Simulation summary

Formula, Symmetry, System, Method, Remark, Result, measured
Mo1 N6 Nb2 Ta2 V1, "P-6, #174", -, DFT (LDA), -, density of states within about 0.4 eV of the Fermi energy 0.342 states/eV per atom, -
CsCl-type ScAg, -, -, DFT (PBE), without LO-TO splitting, highest Γ-point phonon frequency 158 cm⁻¹, -
Au1 B1 Si1, "P63/mmc, #194", -, DFT (PBEsol), -, volume per atom 14 Å³ per atom, -
F2 Hf1 N2 Zr1, "P-4m2, #115", -, DFT (PBEsol), -, lattice constant a 3.625 Å; unit-cell parameter c 5.127 Å; volumetric mass density 8.276 g/cm3; average nearest-neighbor distance 2.218 Å, -
Mo1 Re1 S2 Se2, "P-6m2, #187", -, DFT (LDA), -, density of states within about 0.2 eV of the Fermi energy 0.552 states/eV per atom; largest local spin magnetic moment μ_spin 0.000 Bohr magnetons, -
N2 Nb1 Ta1, "Imm2, #44", -, DFT (PBE), -, electron effective mass m* 0.48 m_0, -
magnesium metagermanate (MgGeO3), "I4/mcm, #140", -, LAK, doubtful, direction-averaged hole mass m_h (harmonic mean) 2.012 m_0, -
Mn1 O6 Sr2 Te1, "C2/m, #12", -, DFT (PBEsol), -, largest local spin magnetic moment μ_spin 4.223 Bohr magnetons, -
Fe1 Lu1 Ni1 O4, "R3m, #160", +2.4% (0001) biaxial strain, DFT (PBE), -, lattice strain Δd/d_0 of the (0001) planes -2.508 %, -
As4 Fe1 Mn3, "Pm, #6", lattice parameters set to Mn3FeP4 values, DFT (PBE), -, average nearest-neighbor distance 2.259 Å; ⟨d⟩ from the As site to its 8 NNs 2.405 Å, -
cubic boron monoarsenide, -, -, PET-OMAD-S (machine-learned potential), -, volume per atom 14 Å³ per atom, volume 13.63 Å³/atom (diffraction)
barium titanium oxide (BaTiO3), "Amm2, #38", -1.6% (001) biaxial strain, DFT (PBEsol), -, longest Ti bond length in the first coordination shell 2.152 Å; lattice strain Δd/d_0 of the (001) planes 0.896 %, -
Sn4S5Se3, Cm, -, DFT (PBEsol), -, lattice constant a 12.83 Å; unit cell dimension b 7.414 Å; unit-cell parameter c 7.464 Å; volumetric mass density 4.973 g/cm3; average nearest-neighbor distance 2.605 Å; conventional unit-cell parameter β 124.9 degrees, -
O8 Si3 Sn1, "R3m, #160", -, DFT (PBE), -, direction-averaged hole mass m_h (harmonic mean) 2.165 m_0, -
As2 Ga2 Sc1 Ta1, "F222, #22", +1.5% (100) biaxial strain, SevenNet-l3i5 (machine-learned potential), -, volume per atom 18 Å³ per atom, -
B6 Mg2 W1, "P6/mmm, #191", +1% (0001) biaxial strain, DFT (PBEsol), -, density of states within about 0.2 eV of the Fermi energy 0.255 states/eV per atom; mean in-plane stress (negative in compression) 5.925 GPa, -
tetragonal silicon(IV) sulfide, "I-42d, #122", -, PBE+D3(BJ), -, "minimum optical phonon frequency ω_min at the Γ point (imaginary modes negative) 126.8 cm⁻¹; orientationally averaged electronic relative permittivity ε_r,∞ 5.494; direction-averaged n(0) 2.344; n_e − n_o 0.045", -
Ga2 In2 N3 Sb1, "P1, #1", -, SCAN, -, density of states within about 0.2 eV of the Fermi energy 0.193 states/eV per atom, -
C2 Co1 Fe1, "Pmc21, #26", -, vdW-DF-cx, -, net spin moment 0.7 μB/atom, -
Cl6 Lu1 Y1, -, "two-dimensional crystal, biaxial in-plane strain ε = +0.75%", DFT (LDA), -, theoretical bandgap energy 5.0 eV, -
rocksalt magnesia, -, -, HSE03, -, theoretical bandgap energy 5.9 eV, band gap 7.83 eV
Mg2 S1 Te1, "P3m1, #156", -2% (11-20) biaxial strain, PBE0@PBE, -, theoretical bandgap energy 3.0 eV, -
boron nitride (BN), "P63/mmc, #194", starting model isostructural with NiAs, PET-MAD-S 1.6 (machine-learned potential), doubtful: it includes the strain energy of another functional's geometry, formation enthalpy 0.6 eV/atom, "BN (hexagonal, P63/mmc): formation enthalpy -254.4 kJ/mol (298 K)"
Hf2 S1 Se3, -, two-dimensional crystal, PBE0@PBE, -, theoretical bandgap energy 2.0 eV, -